Simulation summary

We ran r2SCAN on In2SnPb (space group I-4m2) (-1% uniaxial strain along [010]) (remark: without LO-TO splitting) and found that its top optical phonon is 97 cm⁻¹.
We ran r2SCAN on NaLaSSe (space group R3m) (remark: without LO-TO splitting) and found that its top optical phonon is 223 cm⁻¹.
We ran GFN1-xTB (tight binding) on fluorite-type nickel disilicide (remark: without LO-TO splitting) and found that its top optical phonon is 185 cm⁻¹.
When Ca2MgO3 (space group Immm) (at 3 GPa) is calculated with r²SCAN+D4 (remark: without LO-TO splitting), the top optical phonon is 496 cm⁻¹.
We ran PBEsol+D3 on seleninyl difluoride (space group P21/m) (at 2 GPa) (remark: without LO-TO splitting) and found that its top optical phonon is 929 cm⁻¹.
We ran r2SCAN on BaAg2Sn2 (space group I4/mmm) (+1.5% biaxial strain in the (100) plane) (remark: without LO-TO splitting) and found that its top optical phonon is 140 cm⁻¹.
We ran WC on PtIn2 (space group Fm-3m) (+2.25% uniaxial strain along [110], other dimensions held) (remark: without LO-TO splitting) and found that its top optical phonon is 136 cm⁻¹.
We ran PET-MAD-S 1.6+D3(BJ) (machine-learned potential) on AgNCO (space group P21/m) (remark: without LO-TO splitting) and found that its top optical phonon is 2213 cm⁻¹. In experiments on it, the highest zone-centre phonon is 2152 cm⁻¹ (powder, FT-IR absorption).
When Ta5Zn (space group P-62m) is calculated with r2SCAN (remark: without LO-TO splitting), the top optical phonon is 184 cm⁻¹.
We ran Stillinger-Weber (force field) on ordered Cd0.25Hg0.25Zn0.5S (space group Cm) (remark: without LO-TO splitting) and found that its top optical phonon is 448 cm⁻¹.
When Ni5SiAs (space group P4/mmm) (-1% uniaxial strain along [001]) is calculated with HSE06 (remark: without LO-TO splitting), the top optical phonon is 327 cm⁻¹.
We ran GFN1-xTB (tight binding) on 3R-MoSSe (space group R3m) (at 6 GPa) (remark: doubtful: it relaxed to a cell whose proportions differ from the given one's by over 8%; without LO-TO splitting) and found that its top optical phonon is 376 cm⁻¹. As measured, MoSSe (Janus 2H-type monolayer, P3m1) has a highest zone-centre phonon of 441 cm⁻¹ (monolayer, 298 K, Raman).
We ran HSE06 on Ta2VPt (space group P4/mmm) (remark: without LO-TO splitting) and found that its top optical phonon is 284 cm⁻¹.
We ran HSE12 on VPd (space group Pmma) (+1.5% uniaxial strain along [100]) (remark: without LO-TO splitting) and found that its top optical phonon is 225 cm⁻¹.
We ran PET-MAD-S 1.6 (machine-learned potential) on PdAl2 (space group Fm-3m) (remark: without LO-TO splitting) and found that its top optical phonon is 273 cm⁻¹.
When CaLaRh2 (space group Fm-3m) is calculated with SevenNet-0 (machine-learned potential) (remark: without LO-TO splitting), the top optical phonon is 184 cm⁻¹.
When LaBrI2 (space group Cmcm) is calculated with HSE06+D3 (remark: without LO-TO splitting), the top optical phonon is 166 cm⁻¹.
When SiO2 (space group Ibam) is calculated with r²SCAN+D3(BJ) (remark: without LO-TO splitting), the top optical phonon is 1239 cm⁻¹. Measurements on SiO2 (rutile (stishovite), P42/mnm) find a highest zone-centre phonon of 967 cm⁻¹ (Raman scattering).
When half-Heusler TiPtGe (space group F-43m) (+1% uniaxial strain along [001]) is calculated with HSE06 (remark: without LO-TO splitting), the top optical phonon is 252 cm⁻¹.
We ran PET-MAD-S 1.6 (machine-learned potential) on CdPb4S2Se3 (space group Imm2) (on the lattice of CdHg4S2Se3) (remark: without LO-TO splitting) and found that its top optical phonon is 287 cm⁻¹.
We ran HSE06+D3 on TaSe2H (space group R3m) (remark: without LO-TO splitting) and found that its top optical phonon is 1336 cm⁻¹.
When ordered Mg0.75Zn0.25O (space group Pmmm) is calculated with PBEsol (remark: without LO-TO splitting), the top optical phonon is 565 cm⁻¹.
When Cs2LiAlCl6 (space group Fm-3m) (at 1 GPa) is calculated with r2SCAN (remark: without LO-TO splitting), the top optical phonon is 337 cm⁻¹.
We ran PBEsol on ordered In0.25Al0.75As0.25Sb0.75 (space group R3m) (remark: without LO-TO splitting) and found that its top optical phonon is 347 cm⁻¹.
We ran r2SCAN on strontium orthovanadate (space group R-3m) (-3.6% biaxial strain in the (0001) plane, other dimensions held) (remark: without LO-TO splitting) and found that its top optical phonon is 931 cm⁻¹.
We ran r2SCAN on ZnAl2GeO6 (space group R3) (remark: without LO-TO splitting) and found that its top optical phonon is 733 cm⁻¹.
When RhSn2 (space group Fm-3m) (+1% biaxial strain in the (001) plane) is calculated with HISS (remark: without LO-TO splitting), the top optical phonon is 168 cm⁻¹.
We ran r2SCAN on TiNbNi2Zn2 (space group P-3m1) (+2% uniaxial strain along [1-100], other dimensions held) (remark: without LO-TO splitting) and found that its top optical phonon is 316 cm⁻¹.
When YMoPb (space group P4/nmm) (on the lattice of YMoGe) is calculated with HSE06 (remark: without LO-TO splitting), the top optical phonon is 275 cm⁻¹.
When rock-salt InSe (space group Fm-3m) (+3% uniaxial strain along [001], other dimensions held) is calculated with r2SCAN (remark: without LO-TO splitting), the top optical phonon is 95 cm⁻¹. In experiments on unstrained InSe (gamma (layered), R3m), the highest zone-centre phonon is 227 cm⁻¹ (Raman).
We ran HSE06+D3 on Cl3F (space group Cmc21) (at 4 GPa) (remark: without LO-TO splitting) and found that its top optical phonon is 642 cm⁻¹.
When ordered Sc0.5Al0.5N (space group P4/nmm) (at 4.5 GPa) is calculated with SOGGA (remark: without LO-TO splitting), the top optical phonon is 784 cm⁻¹.